Computed values

Compound	Symmetry	System	Method	Volume per atom [Å³/atom]	lab value
orthorhombic CaZrO3	Pnma	at 12 GPa	MACE-MPA-0 (machine-learned potential)	12.4	CaZrO3 (Pnma) at ambient pressure: volume = 12.87 Å³/atom (diffraction)
CuAu-I-type PtMn	-	uniaxial [100] strain of +1.5%	DFT (PBEsol)	14.0	unstrained PtMn (P4/mmm): volume = 14.66 Å³/atom (diffraction)
SrMgZnSi2	P4/nmm	-	r2SCAN meta-GGA	20.7	-
chalcopyrite BeCN2	-	-	MACE-MPA-0 (machine-learned potential)	6.1	-
H8Ni3P2O12	P2_1/c	-	CHGNet 0.3.0 (machine-learned potential)	8.6	-
ScMgAg2Au3	C2	-	DFT (PBEsol)	18.0	-
Ti4Mo3	C2/m	-	EAM (force field)	16.8	-
WMoN2	R-3m	-	DFT (PBEsol)	9.9	-
CrSn2O6	P4_2/mnm	-	MACE-MPA-0 (machine-learned potential)	11.7	-
AuPd2AgSn2	P3m1	-	DFT (PBEsol)	17.6	-
CrCo4Ga3	P4/mmm	under 16 GPa pressure	DFT (PBEsol)	10.7	-
Hf5P4	I4/m	-	BEEF-vdW	21.0	-
Pb4Sn2Te3Se3	C2/m	-	BEEF-vdW	32.9	-
Y7LuC3N	R3m	under 1.5 GPa pressure	HSE06 hybrid DFT	21.7	-
Cu3CS4	I-42m	-0.5% uniaxial strain along [001]	HISS	15.4	-
SnPtSe4	Imma	-	SG4	24.9	-
Nb4Ge4BiSb3	I4mm	-	r2SCAN meta-GGA	19.4	-
BaAg2SiS3Se	P2_1	-	DFT (PBEsol)	22.9	-
WPt4Ag3	I4/mmm	-	PET-OMat-S (machine-learned potential)	16.3	-
Pd5AuSn3	P63/mcm	at 7.5 GPa	DFT (PBEsol)	16.1	-
Mn2GeBr6	P-31m	P-31m ordered phase, 67% dissimilar pairs	rev-vdW-DF2	27.4	-
Hf2MnCo3	R-3m	-	DFT (PBEsol)	13.2	-
BaSn2	P6/mmm	-	HSE06 hybrid DFT	35.9	BaSn2 (P-3m1): volume = 34.65 Å³/atom (293 K, diffraction)
Ga2Al4Sb3As3	P3m1	-	DFT-LDA	25.1	-
B3AlN3Sb	Pm	-	DFT (PBEsol)	11.2	-
neptunium triiodide	P6_3/m	-	MS0	38.7	-
Co6HfTaTiSi6	Fmm2	-	r2SCAN meta-GGA	12.7	-
V5Se4	I4/m	biaxially strained by +2.25% in the (001) plane	DFT (PBEsol)	15.8	-
HfFeZn4	F-43m	-	SevenNet-l3i5 (machine-learned potential)	14.5	-
Ba2SrMnO6	Fm-3m	-	DFT (PBEsol)	14.5	-
CaTiIrAl	P4/nmm	biaxially strained by -0.5% in the (110) plane	DFT (PBEsol)	16.9	-
PtCu3	P4/nmm	-	EAM (force field)	12.6	-